CoNi3Cu2Sn2 (Fmmm), at 6 gigapascals | DFT-HSE06 (remark: without LO-TO splitting) | ω_max(Γ) 280 cm^-1
Pb2Sn2HgS5 (Cm) | PET-MAD-S 1.6 (machine-learned potential) (remark: without LO-TO splitting) | ω_max(Γ) 332 cm^-1
hcp Ag, under +2.25% shear between [11-20] and [0001] | DFT-PBEsol (remark: without LO-TO splitting) | ω_max(Γ) 173 cm^-1
Na2BeGeSe3S (P1), under biaxial strain of -1.5% in the (001) plane | DFT-PBEsol (remark: without LO-TO splitting) | ω_max(Γ) 552 cm^-1
BePb3S4 (C2/m) | DFT-HSE06 (remark: without LO-TO splitting) | ω_max(Γ) 961 cm^-1
Sc2Ir (I4/mmm) | DFT-r2SCAN (remark: without LO-TO splitting) | ω_max(Γ) 276 cm^-1
Sn2Ge4SiC (Fmm2), +0.8% uniaxial strain along [001] | GFN1-xTB (tight binding) (remark: without LO-TO splitting) | ω_max(Γ) 503 cm^-1
3R-MoSe2 (R3m), uniaxially strained by -2% along [11-20] | rVV10 (remark: without LO-TO splitting) | ω_max(Γ) 330 cm^-1 [experimental value: MoSe2 (2H, P63/mmc): highest zone-centre phonon = 353 cm⁻¹ (few layers, film, 2 layers, 300 K, confocal Raman)]
VRuPtAu (Pmmm), under biaxial strain of +3% in the (100) plane | MACE-MPA-0 (machine-learned potential) (remark: without LO-TO splitting) | ω_max(Γ) 196 cm^-1
TaZr3C2N2 (Cmmm) | PET-OMAD-S (machine-learned potential) (remark: without LO-TO splitting) | ω_max(Γ) 640 cm^-1
ZrAgIn2 (P4/mmm) | DFT-PBEsol (remark: without LO-TO splitting) | ω_max(Γ) 199 cm^-1
ZrNbAs (I4/mmm), under biaxial strain of +1.6% in the (001) plane | PET-OMAD-S (machine-learned potential) (remark: without LO-TO splitting) | ω_max(Γ) 240 cm^-1
GeSn2S3Se3 (R3) | rVV10 (remark: without LO-TO splitting) | ω_max(Γ) 298 cm^-1
B2 YRh (Pm-3m) | PET-OMAD-S (machine-learned potential) (remark: without LO-TO splitting) | ω_max(Γ) 148 cm^-1
LuSBr (Pmmn), on the lattice of TbSBr | rVV10 (remark: without LO-TO splitting) | ω_max(Γ) 283 cm^-1
TaNb2Mo3 (Cmmm) | PET-OMat-S (machine-learned potential) (remark: without LO-TO splitting) | ω_max(Γ) 228 cm^-1